PdSn2 (Fm-3m), +3% uniaxial strain along [001], other dimensions held by revTPSS → calculated electronic band gap 0.00 eV [measured: unstrained PdSn2 (I41/acd): band gap = 0 eV (a metal, no gap)]